First-principles data

compound  space group  system  functional  remark  result  lab value
Hf2SiGeO8  Pmmm, No. 47  -  MACE-MPA-0 (machine-learned potential)  -  bulk modulus 206 GPa  -
Ag2SiO3  Pmmn, No. 59  -  GGA-PBEsol  -  volume 13 Å³/atom  Ag2SiO3 (P212121): volume 13.35 Å³/atom (diffraction)
InGaSe2  -  sheet, +0.75% biaxial strain in its plane  DFT-LDA  -  computed band gap 1.2 eV  -
PdIrSi2  Pmn2_1, No. 31  -  SevenNet-0 (machine-learned potential)  doubtful: it relaxed to a cell whose proportions differ from the given one's by over 8%  shear modulus (Hill average) 31.05 GPa; Young's modulus (Hill average) 86.87 GPa; Poisson's ratio (Hill average) 0.399; longitudinal speed of sound in a polycrystal 4.296 km/s; transverse speed of sound in a polycrystal 1.762 km/s; elastic Debye temperature 242.2 K  -
Mo6C5  C2/m, No. 12  (001) biaxial strain, ε = +1.6%  GGA-PBE  -  volume 12 Å³/atom  -
NbSr2ScO6  P4/mmm, No. 123  -  r²SCAN  -  formation energy -3.4 eV/atom  -
Ni2Pt4Ge3  Amm2, No. 38  -  optB88-vdW  -  computed band gap 0.0 eV  -
MoCrN2  P-3m1, No. 164  -  GGA-PBEsol  doubtful  density of states within about 0.2 eV of the Fermi level 0.679 states/eV per atom; mean Fermi velocity 4.368 10⁵ m/s  -
lanarkite (Pb2SO5)  -  uniaxially strained by -3% along [010]  r2SCAN+rVV10  -  mean electron effective mass 0.58 m_e  -
SnZnNiMn  P4mm, No. 99  -  rSCAN  -  density of states within about 0.2 eV of the Fermi level 0.456 states/eV per atom; mean Fermi velocity 4.638 10⁵ m/s; spin polarisation near the Fermi level -30.27 %; largest spin moment on one atom 3.697 μB  -
MoWSe4  P-6m2, No. 187  -  PBE+D3(BJ)  -  volume 20 Å³/atom  -
2H-WSSe  -  -  SevenNet-l3i5+D3(BJ) (machine-learned potential)  -  volume 18 Å³/atom  -
NiRu2  P-62m, No. 189  -  TPSS  -  volume 13 Å³/atom  -
Pb2HfRuO6  P4/mmm  at 6 GPa  GGA-PBE  -  lattice constant a 4.030 Å; lattice constant c 8.080 Å; density 9.997 g/cm³; mean distance to the nearest neighbour 2.160 Å; shortest distance from Ru to its first shell of neighbours 1.969 Å; longest distance from Ru to its first shell of neighbours 2.015 Å  -
ScGa2AlO6  R3  -  r²SCAN  doubtful: it includes the strain energy of another functional's geometry  formation energy -2.8 eV/atom  -
LiNbBr3  P63/mmc  -  SevenNet-l3i5 (machine-learned potential)  doubtful: it relaxed to a cell whose proportions differ from the given one's by over 8%; without LO-TO splitting  highest zone-center phonon frequency 384 cm-1  -
GeSi3  P2/m  +2.4% biaxial strain in the (001) plane, other dimensions held  HSE06@PBE  doubtful: a single step from semilocal orbitals may not be sound here  computed band gap 0.7 eV  -
Sn6SiO8  P6_3mc, No. 186  (0001) biaxial strain, ε = -1.6%  SevenNet-l3i5 (machine-learned potential)  -  volume 19 Å³/atom  unstrained Sn6SiO8 (P63mc): volume 18.77 Å³/atom (diffraction)
Ba4NiNbO8  Cmmm  -  PBE+U  -  formation energy -2.8 eV/atom  -
Nb2Ta4N3  C2/m, No. 12  -  GGA-PBEsol  -  density of states within about 0.2 eV of the Fermi level 0.365 states/eV per atom  -
AlGaScN3  Imm2, No. 44  -  revPBE  -  mean electron effective mass 0.51 m_e  -
MoCo  R-3m  +1.5% biaxial strain in the (0001) plane  GGA-PBE  -  net magnetic moment 0.0 μB/atom  -
WTa2Hf3N6  P-6, No. 174  uniaxially strained by +2.4% along [1-100]  GGA-PBE  -  lattice constant c 5.905 Å; density 13.38 g/cm³; mean distance to the nearest neighbour 2.143 Å; shortest distance from Ta to its first shell of neighbours 2.177 Å; longest distance from Ta to its first shell of neighbours 2.209 Å; mean transverse strain -0.590 %  -
MoSi3C4  P3m1  -  MACE-MPA-0 (machine-learned potential)  -  formation energy -0.1 eV/atom  -
TiSSe  -  2D sheet, lattice parameters set to ZrSSe values  HSE  -  computed smallest direct gap 1.117 eV  -
Cs5Cl4I  P4/mmm, No. 123  -  GGA-PBE  without LO-TO splitting  highest zone-center phonon frequency 139 cm-1  -
NbTaLi2O6  Amm2, No. 38  (100) biaxial strain, ε = -1.5%  HSE06@PBE  -  computed band gap 5.4 eV  -
wurtzite CdS  P63mc  -1% biaxial strain in the (0001) plane  GGA-PBEsol  -  lattice constant a 4.088 Å; lattice constant c 6.784 Å; density 4.886 g/cm³; mean distance to the nearest neighbour 2.515 Å; shortest distance from Cd to its first shell of neighbours 2.515 Å; longest distance from Cd to its first shell of neighbours 2.523 Å  unstrained CdS (P63mc): a = 4.135 Å (300 K), density 4.8 g/cm³ (Ag-activated scintillator)
MgCaGe  F-43m, No. 216  (111) biaxial strain, ε = -1%  GGA-PBEsol  -  volume 25 Å³/atom  -
AuO2F6  P-1  -  r2SCAN+D3(BJ)  -  lattice constant a 4.722 Å; lattice constant b 4.962 Å; lattice constant c 5.072 Å; density 5.054 g/cm³; mean distance to the nearest neighbour 1.751 Å; shortest distance from Au to its first shell of neighbours 1.917 Å  a = 4.933, b = 4.973, c = 5.006 Å (diffraction, on the paper's own axes)
Al2GaInP4  Cm, No. 8  -  r²SCAN  -  hole mass (harmonic mean over directions) 0.304 m_e  -
SnSi2  I-4m2, No. 119  (110) biaxial strain, ε = +0.8%  GGA-PBEsol  doubtful: the gap is so narrow that the bands may be crossed or inverted  computed smallest direct gap 0.212 eV  -